Simulation summary

Crystal & Space group & Theory & Remark & V/N [Å3/atom] & measured \\
\hline
Cd₁₂S₁₀TeSe & P1 & Stillinger-Weber (force field) & - & 25.8 & - \\
ordered CdS₀.₈Se₀.₂ & Imm2 & Stillinger-Weber (force field) & - & 25.4 & - \\
TiSiO4 & F-43m & PBEsol+U & doubtful: the cell's symmetry or starting geometry may have kept it from a lower structure & 20.9 & - \\
ScInSiGeO₇ & P1 & MACE-MPA-0 (machine-learned potential) & - & 12.7 & - \\
ZnCdHfGeO₆ & R3 & MACE-MPA-0+D3(BJ) (machine-learned potential) & - & 11.2 & - \\
PtPdSi & P6̄2m & DFT (PBE) & - & 14.7 & - \\
ordered In₀.₄Al₀.₆P₀.₈As₀.₂ & R3m & PET-OMat-S+D3(BJ) (machine-learned potential) & - & 22.7 & - \\
ordered W₀.₅Mo₀.₅Ge₀.₅Si₁.₅ & Amm2 & DFT (r2SCAN) & - & 13.8 & - \\
beta-GaS & P63/mmc & revPBE+D3(BJ) & - & 20.8 & volume = 21.57 Å³/atom (diffraction) \\
ordered In₀.₁₂₅Ga₀.₃₇₅Al₀.₅P₀.₇₅As₀.₂₅ & Pm & GFN1-xTB (tight binding) & - & 22.4 & - \\
Al2Ga2CO4 & Cc & DFT (PBEsol) & - & 13.0 & - \\
beta-Ge₃N₄ & - & DFT (PBEsol) & - & 12.4 & - \\
KRb3Cd4Cl12 & Im-3m & DFT (PBE) & - & 29.1 & - \\
cubic AlAs & - & MACE-MPA-0 (machine-learned potential) & - & 23.4 & volume = 22.67 Å³/atom (diffraction) \\
ScLaBiFeO₆ & R3 & CHGNet 0.3.0 (machine-learned potential) & not the ground state & 13.3 & - \\
SrCa₂AsBr₃ & P4/mmm & DFT (r2SCAN) & - & 31.6 & - \\
TaCrN₂ & P6̄ & DFT (PBEsol) & - & 10.1 & - \\
K₂PtH₄ & I4/mmm & PET-OMat-S (machine-learned potential) & - & 18.7 & - \\
TaPO₅ & C2/m & PET-OMat-S (machine-learned potential) & - & 13.4 & TaPO5 (P21/c): volume = 14.08 Å³/atom (diffraction) \\
Y₄AsPSe₃ & P6̄m2 & TPSS & - & 27.6 & - \\
IrPd₃ & Pm3̄m & DFT (PBE) & - & 15.0 & - \\
ordered Si₀.₆₂₅Ge₀.₃₇₅ & P4̄3m & DFT (PBE) & - & 21.6 & - \\
YCu & Pm3̄m & DFT (PBEsol) & - & 19.7 & - \\
WMo4 & Fmmm & EAM (force field) & - & 15.7 & - \\
S & P3₁21 & rev-vdW-DF2 & - & 23.9 & S (Fddd): volume = 26.15 Å³/atom (293 K, diffraction) \\
M'-type YTaO₄ & - & SevenNet-0 (machine-learned potential) & - & 12.7 & volume = 12.25 Å³/atom (diffraction) \\
alpha′-Ag₃In & Pm3̄m & DFT (PBEsol) & - & 17.7 & volume = 17.79 Å³/atom (diffraction) \\
K6InAs3 & P21/m & DFT (PBE) & - & 34.6 & - \\
Cu3Pt & Pm-3m & MACE-MPA-0 (machine-learned potential) & - & 13.0 & - \\
ordered LiI₀.₂₅Cl₀.₇₅ & Pm3̄m & DFT (PBEsol) & - & 19.1 & - \\
ScSnGeSbSe₂S₃ & P3m1 & rVV10 & - & 24.4 & - \\
ordered Sn₀.₁₂₅Ge₀.₈₇₅S₀.₁₂₅Se₀.₆₂₅Te₀.₂₅ & Pm & optB88-vdW & - & 26.8 & - \\